cubic calcium pyrotantalate [Fd$\bar{3}$m] by DFT-r2SCAN => V/N 12.9 Å3/atom [lab value: volume 12.67 Å³/atom (diffraction)]
body-centered tetragonal lithium nitridoborate by DFT-r2SCAN => V/N 9.2 Å3/atom [lab value: Li3BN2 (P42/mnm): volume 9.45 Å³/atom (diffraction)]
orthorhombic yttrium monoaluminate [Imma] by r2SCAN+rVV10 => V/N 10.0 Å3/atom [lab value: YAlO3 (P63/mmc): volume 12.34 Å³/atom (diffraction)]
orthorhombic H$_{4}$LaNi [Cmcm] by DFT-r2SCAN => V/N 9.5 Å3/atom